Formula, Space group, Method, Remark, Result, measured
orthorhombic AlSmO3, -, HSE06 hybrid DFT, -, formation enthalpy -3.43 eV per atom, "formation enthalpy = -1790 kJ/mol, or -3.7104 eV/atom (perovskite, 298 K)"
Nb2SnO6, "C2/c, no. 15", DFT (PBE), -, "lattice parameter a 17.356 Å; b-axis lattice constant 4.922 Å; unit-cell parameter c 5.671 Å; ∠(a, c) 92.12 degrees", "Nb2SnO6 (C2/c): a = 17.12 Å (film, 20 nm, X-ray diffraction, on the paper's own axes)"
gillespite I (FeBaSi4O10), -, BLYP, -, atomic volume 15.2 Å3/atom, volume = 14.19 Å³/atom (diffraction)
MoF5, "C2/m, no. 12", HSEsol, it relaxed far from the starting structure, μ_spin(Mo) 0.47 Bohr magnetons, -